Computed values

Within PET-OMat-S (machine-learned potential), NaAgHgSiSeTe3 [P1] is found to have an atomic volume of 32.8 Å³/atom. Within DFT-PBEsol, orthorhombic intermetallic ZrNb [Imma] is found to have an atomic volume of 19.4 Å³/atom. AgCuGa2Se4 [I-42m] was studied in DFT-r2SCAN, where its atomic volume equals 23.3 Å³/atom. Within DFT-HSE06, monoclinic gold bismuth oxide (AuBi3O6) [P2/m] is found to have an atomic volume of 15.5 Å³/atom. Within PET-OMat-S (machine-learned potential), tetragonal intermetallic Y4FeRuNi2 [I4/mmm] (biaxial ε∥ = -0.75%, (110) plane) is found to have an atomic volume of 19.0 Å³/atom. Pd3Cu [Pmmm] was studied in DFT-HSE06, where its atomic volume equals 14.3 Å³/atom. monoclinic indium aluminum selenide (InAlSe3) [Cc] was studied in rMS-RPBEl, where its atomic volume equals 29.4 Å³/atom. tetragonal LaSb2O4I [P4/mmm] was studied in r2SCAN-L, where its atomic volume equals 18.4 Å³/atom. Within DFT-HSE06, FeRuRhGe [F-43m] is found to have an atomic volume of 13.4 Å³/atom. Within r2SCAN+rVV10, monoclinic thallium lead sulfide (Tl2Pb2S3) [C2/m] (biaxial ε∥ = +2%, (001) plane) is found to have an atomic volume of 28.4 Å³/atom. Within DFT-PBEsol, hexagonal niobium zinc carbide (Nb2ZnC) [P63/mmc] (biaxial ε∥ = +2%, (10-10) plane) is found to have an atomic volume of 14.6 Å³/atom. cubic intermetallic TaRhNi4 [F-43m] was studied in SevenNet-0 (machine-learned potential), where its atomic volume equals 12.2 Å³/atom. Within MACE-MPA-0 (machine-learned potential), orthorhombic CsRbNa2Ti2O6 [Amm2] (+1.2% [100] uniaxial strain) is found to have an atomic volume of 16.2 Å³/atom. Within DFT-HSE06, monoclinic K3Lu3Se2S4 [C2/m] is found to have an atomic volume of 26.4 Å³/atom. cubic lead tin sulfide (Pb7SnS8) [Fm-3m] was studied in r2SCAN+rVV10+SOC, where its atomic volume equals 25.8 Å³/atom. In the lab, unstrained AuIn2 (Fm-3m) shows a volume of 22.91 Å³/atom (diffraction). fluorite-type AuIn2 (+0.75% [110] uniaxial strain) was studied in optB88-vdW, where its atomic volume equals 25.4 Å³/atom.